Computed values

When orthorhombic V2Cu (Fmmm) (biaxially strained by +2.4% in the (001) plane) is calculated with SG4, the volume is 12.8 Å³ per atom.

When trigonal GaAlNBi (P3m1) is calculated with PET-MAD-S 1.6 (machine-learned potential), the volume is 19.8 Å³ per atom.

We ran hybrid DFT (HSE06) on tetragonal HfMn2As2 (I4/mmm) (biaxially strained by +0.5% in the (110) plane) and found that its volume is 14.6 Å³ per atom.

When tetragonal PbCdSn2Te4 (I4/mmm) is calculated with SevenNet-0 (machine-learned potential), the volume is 32.5 Å³ per atom.

When LuNiC2 (P4/nmm) is calculated with PET-OMat-S (machine-learned potential), the volume is 11.0 Å³ per atom.

We ran rVV10 on VTi4S6Se4 (P3m1) and found that its volume is 20.4 Å³ per atom.

When BiTaS4 (P2/m) is calculated with HSE06+D3(BJ), the volume is 22.0 Å³ per atom.

When orthorhombic Be2Zn2STe3 (Pmm2) (at p = 1.5 GPa) is calculated with hybrid DFT (HSE06), the volume is 22.7 Å³ per atom.

We ran HSE06+D3 on triclinic C8H10N2O6 (P1) (at p = 3 GPa) and found that its volume is 7.9 Å³ per atom. Measurements on C8H10N2O6 (P1) at ambient pressure find a volume of 9.63 Å³/atom (293 K, diffraction).

We ran PET-MAD-S 1.6+D3(BJ) (machine-learned potential) on LaY5Sc2O12 (P1) (at 3 GPa) and found that its volume is 14.1 Å³ per atom.

When hexagonal Zr3PtNiZnAl3 (P-6) is calculated with HISS, the volume is 16.9 Å³ per atom.

We ran r2SCAN+D3(BJ) on triclinic C9H9NO2 (P-1) and found that its volume is 8.8 Å³ per atom. When C9H9NO2 (P-1) is measured, the volume is 9.20 Å³/atom (150 K, diffraction).

When trigonal Ni2CuIn2 (P-3m1) is calculated with DFT (PBEsol), the volume is 15.5 Å³ per atom.

When orthorhombic MgTiAg4 (Cmmm) is calculated with hybrid DFT (HSE06), the volume is 17.3 Å³ per atom.

We ran DFT (r2SCAN) on tetragonal Ba5Bi2OSe (P4/mmm) and found that its volume is 38.1 Å³ per atom.

We ran hybrid DFT (HSE06) on orthorhombic CdZn2STe2 (C222) (biaxially strained by +1% in the (001) plane) and found that its volume is 25.2 Å³ per atom.

When rhombohedral Bi2Ga2Se3Te3 (R3m) is calculated with rev-vdW-DF2, the volume is 28.0 Å³ per atom.

When hexagonal mercuric telluride (P6_3/mmc) (at p = 2 GPa) is calculated with CHGNet 0.3.0 (machine-learned potential) (remark: doubtful: it relaxed to a cell whose proportions differ from the given one's by over 8%), the volume is 35.2 Å³ per atom. When HgTe (F-43m) at ambient pressure is measured, the volume is 33.50 Å³/atom (diffraction).

We ran DFT (r2SCAN) on trigonal InAl3N2P2 (P3m1) and found that its volume is 16.5 Å³ per atom.

We ran r2SCAN+SOC on hexagonal Zr2S (P6_3/mmc) (at p = 2.5 GPa) and found that its volume is 20.0 Å³ per atom.

We ran DFT (PBEsol) on tetragonal IrCuZnGa (I-4m2) and found that its volume is 13.2 Å³ per atom.

We ran DFT (PBEsol) on tetragonal Fe3N2 (I4/mmm) (alternating spin-up and spin-down (100) planes) and found that its volume is 8.8 Å³ per atom.

We ran SCAN+rVV10 on hexagonal CaLiAs (P-6m2) and found that its volume is 21.3 Å³ per atom.

When AlAu3O6 (C2/m) (+0.5% uniaxial strain along [010]) is calculated with hybrid DFT (HSE06) (remark: doubtful: two programs disagree under PBEsol), the volume is 12.3 Å³ per atom.